First-principles data

YPdGa (space group Pnma) was studied in r2SCAN, where its shear modulus equals 27.5 GPa, its Young's modulus equals 75.8 GPa, its Poisson ratio equals 0.38, its density equals 7.49 g/cm³, its hydrostatic bulk modulus equals 102 GPa and its universal anisotropy index equals 1.5.
Within r2SCAN, Mg$_2$Rh$_{12}$B$_7$ (space group P-6) is found to have a colour CIELAB (L*) of 81, a colour CIELAB (a*) of 0.00, a colour CIELAB (b*) of 7 and a colour CIELAB (C*) of 7.
Experiment gives ScRu (Pm-3m) a volume of 16.43 Å³/atom (diffraction). Within r2SCAN, ScRu (space group Imma) is found to have a volume of 16.6 Å³ per atom.
Within r²SCAN+rVV10, C11H16NO5P (space group P21) is found to have a nearest neighbours (H–O) of 0.98 Å, a nearest neighbours (H–N) of 1.03 Å, a nearest neighbours (C–H) of 1.08 Å, a nearest neighbours (C–O) of 1.22 Å, a nearest neighbours (C–C) of 1.39 Å and a nearest neighbours (P–O) of 1.51 Å.